Calculated properties

According to r2SCAN+rVV10, CsFeF4 (P4/mbm) has a maximum local moment m_max of 3.94 μ_B, a spontaneous magnetization of 0.00 T and a FM stabilisation energy against the most favourable competing order of -129 meV per magnetic atom.
According to DFT-r2SCAN, Ba₂OsO₅ (P4/mmm) has a maximum local moment m_max of 0.72 μ_B, a spontaneous magnetization of 0.00 T and a FM stabilisation energy against the most favourable competing order of -115.1 meV per magnetic atom.
At the DFT-PBE level, BaU₂S₄ (I4̄2d) shows a maximum local moment m_max of 2.44 μ_B, a spontaneous magnetization of 0.43 T, an absolute value of the spin polarization at E_F of 100 % and a FM stabilisation energy against the most favourable competing order of 77 meV per magnetic atom.
At the r2SCAN+rVV10 level, Mn2RhS4 (Imma) shows a maximum local moment m_max of 3.98 μ_B, a spontaneous magnetization of 0.00 T, an absolute value of the spin polarization at E_F of 0.0 % and a FM stabilisation energy against the most favourable competing order of -53 meV per magnetic atom.
At the r2SCAN+U+rVV10 level, Hg₂MnI₆ (P2/c) shows a maximum local moment m_max of 4.47 μ_B, a spontaneous magnetization of 0.00 T and a FM stabilisation energy against the most favourable competing order of -86 meV per magnetic atom.
In the lab, MnSO4 (Cmcm) shows an ordered moment of 4.8 μB (for Mn, at 4.2 K, by neutron diffraction, on a polycrystal). At the r2SCAN+U level, MnSO4 (P-1) shows a maximum local moment m_max of 4.25 μ_B, a spontaneous magnetization of 0.00 T and a FM stabilisation energy against the most favourable competing order of -4 meV per magnetic atom.
According to r2SCAN+U, Mn₂HF₃ (P2₁) has a maximum local moment m_max of 4.24 μ_B, a spontaneous magnetization of 0.00 T and a FM stabilisation energy against the most favourable competing order of -34 meV per magnetic atom.
According to DFT-r2SCAN, Na₂CrOsO₆ (Fm3̄m) has a maximum local moment m_max of 1.96 μ_B, a spontaneous magnetization of 0.21 T, an absolute value of the spin polarization at E_F of 19 % and a FM stabilisation energy against the most favourable competing order of 15 meV per magnetic atom.
According to r2SCAN+rVV10, Mn₅FeGa₂ (P4̄m2) has a maximum local moment m_max of 3.61 μ_B, a spontaneous magnetization of 0.33 T, an absolute value of the spin polarization at E_F of 61 % and a FM stabilisation energy against the most favourable competing order of -108.8 meV per magnetic atom.
At the r2SCAN+U level, Ba₂NbVO₆ (I4/mmm) shows a maximum local moment m_max of 1.49 μ_B, a spontaneous magnetization of 0.00 T and a FM stabilisation energy against the most favourable competing order of -35 meV per magnetic atom.
According to DFT-r2SCAN, GdRhIn₂ (Cmcm) has a maximum local moment m_max of 7.10 μ_B, a spontaneous magnetization of 0.99 T, an absolute value of the spin polarization at E_F of 16 % and a FM stabilisation energy against the most favourable competing order of 15 meV per magnetic atom.
According to DFT-r2SCAN, Y₂CuO₄ (I4/mmm) has a maximum local moment m_max of 0.48 μ_B, a spontaneous magnetization of 0.00 T and a FM stabilisation energy against the most favourable competing order of -49 meV per magnetic atom.
At the DFT-PBEsol level, Rh2CoGe (I4/mmm) shows a maximum local moment m_max of 1.65 μ_B, a spontaneous magnetization of 0.49 T, an absolute value of the spin polarization at E_F of 49 % and a FM stabilisation energy against the most favourable competing order of 74 meV per magnetic atom.
According to DFT-r2SCAN, Mn₂Ir₃ (I4/mmm) has a maximum local moment m_max of 3.43 μ_B, a spontaneous magnetization of 0.00 T, an absolute value of the spin polarization at E_F of 0.0 % and a FM stabilisation energy against the most favourable competing order of -322 meV per magnetic atom.
According to DFT-r2SCAN, MoMnP (P6̄2m) has a maximum local moment m_max of 2.52 μ_B, a spontaneous magnetization of 0.00 T, an absolute value of the spin polarization at E_F of 0.0 % and a FM stabilisation energy against the most favourable competing order of -112.2 meV per magnetic atom.
At the r2SCAN+U level, Ag₃CoF₆ (C2/m) shows a maximum local moment m_max of 3.08 μ_B, a spontaneous magnetization of 0.00 T and a FM stabilisation energy against the most favourable competing order of -5 meV per magnetic atom.